monoclinic rubidium indium sulfide (RbInS2) (space group C2/c, #15) by r2SCAN+rVV10 → volume per atom 29 Å^3/atom [experiment: volume = 29.33 Å³/atom (diffraction)]
orthorhombic barium bismuth indium selenide (Ba2BiInSe5) (space group Cmc2_1, #36) by HSE06+D3 → volume per atom 29 Å^3/atom [experiment: volume = 30.29 Å³/atom (293 K, diffraction)]
LaNiO2 (space group P4/mmm) by vdW-DF2 (remark: in its own antiferromagnetic order) → net spin moment 0.0 Bohr magnetons per atom
cubic LaTi2Al20 intermetallic (space group Fd-3m, #227) by r2SCAN meta-GGA → volume per atom 17 Å^3/atom [experiment: volume = 17.52 Å³/atom (298 K, diffraction)]
tetragonal palladium selenide (PdSe) (space group P4_2/mbc, #135) by r2SCAN+D4 → lattice constant a 11.656 Å, unit cell dimension c 7.024 Å [experiment: a = 11.565, c = 6.998 Å (153 K, diffraction)]
monoclinic Eu2O2(SO4) (space group C2/c, #15) by HSE06+D3 → calculated bandgap energy 3.1 eV
hexagonal LaBr3 by rev-vdW-DF2 → calculated bandgap energy 3.0 eV [experiment: band gap = 5.9 eV]
orthorhombic Gd4GaSbS9 (space group Aea2, #41), on the r2SCAN structure by HISS → calculated minimum direct band gap 3.58 eV [experiment: band gap = 2.41 eV (orthorhombic)]
cubic CaZrO3 by BEEF-vdW → volume per atom 14 Å^3/atom [experiment: volume = 12.99 Å³/atom (diffraction)]
monoclinic strontium calcium tungsten oxide (Sr2CaWO6) (space group P2_1/c, #14) by BLYP → lattice constant a 5.849 Å, lattice parameter b 5.994 Å, unit cell dimension c 10.192 Å, lattice angle β 125.14 degrees [experiment: a = 5.77, b = 5.854 Å (powder X-ray diffraction, on the paper's own axes)]
Li2O (space group Fm-3m) by B3LYP → effective isotropic shear modulus μ 74.5 GPa, E (polycrystalline average) 174 GPa, isotropic Poisson's ratio 0.166, c11 219 GPa, c12 20.6 GPa, c13 20.6 GPa [experiment: Young's modulus = 140 GPa (ceramic), C11 = 216 GPa, C12 = 25 GPa]
monoclinic Na2B8O13 (space group P2_1/c, #14) by HSE06 hybrid DFT → ΔEf -2.5 eV per atom [experiment: formation enthalpy = -5902.8 kJ/mol (298 K)]
tetragonal CeRhIn5 intermetallic (space group P4/mmm, #123) by r2SCAN+D3 → ΔEf -0.6 eV per atom
tetragonal strontium gold silicide (SrAuSi3) (space group I4mm, #107) by vdW-DF3-opt2 → lattice constant a 4.441 Å, unit cell dimension c 9.836 Å [experiment: a = 4.409, c = 9.947 Å]
ordered chalcopyrite ZnSnP2 by r2SCAN0 (remark: the highest polar mode's) → ωTO(Γ) 372 cm⁻¹
orthorhombic SiS2 (space group Ibam) by PET-MAD (a learned potential that was trained on r2SCAN), at its own relaxed structure and not DFT's → ΔEf -0.8 eV per atom [experiment: formation enthalpy = -250.6 kJ/mol (298 K)]